With DFT (PBEsol), we obtain for NaBeP [P-6m2, hexagonal] a lowest zone-center optical phonon frequency (negative if imaginary) of 148.9 cm^-1.
Calculations on Y2Si3 [Imm2] with MACE-MPA-0 (machine-learned potential) yield a G_VRH of 45.72 GPa, a polycrystalline Young's modulus (Hill) of 114.6 GPa, a Poisson's ratio (Voigt–Reuss–Hill average) of 0.253, an aggregate compressional wave velocity VP of 5.821 km/s, a transverse acoustic velocity vT in polycrystalline form of 3.347 km/s and a Debye temperature from elastic constants of 399.1 K.
Calculations on HfNi4Ga [Cmmm, orthorhombic] with r2SCAN+SOC yield a density of states N(E) averaged over approximately EF ± 0.2 eV of 0.625 states/eV per atom.
With vdW-DF-cx, we obtain for CaRuO4 [I41/a, tetragonal] (+1% biaxial strain in the (001) plane, other dimensions held) a magnetic moment of 0.00 μ_B/atom.
Calculations on LaIr2B2N [I4/mmm, tetragonal] (+1.6% uniaxial strain along [001], other dimensions held) with r2SCAN+rVV10+SOC yield a density of states N(E) averaged over approximately EF ± 0.2 eV of 0.194 states/eV per atom, an E_strained − E_unstrained of 3.581 meV per atom and a uniaxial tensile stress (negative in compression) of 5.583 GPa.
Calculations on Ta3Cd [Cmmm] with r2SCAN meta-GGA yield a bulk modulus of 162 GPa.
Calculations on Ca5B3O9F [Cm, monoclinic] (at 4 GPa) with CHGNet 0.3.0 (machine-learned potential) yield a volume per atom of 12.4 Å3/atom. Experimentally, Ca5B3O9F (Cm) at ambient pressure has a volume of 12.59 Å³/atom (diffraction).
Calculations on Nb3V2Cr [Cmmm, orthorhombic] (+3.6% biaxial strain in the (001) plane) with PET-MAD-S 1.6 (machine-learned potential) yield an E_strained − E_unstrained of 27.89 meV per atom and a mean in-plane stress (negative in compression) of 7.947 GPa.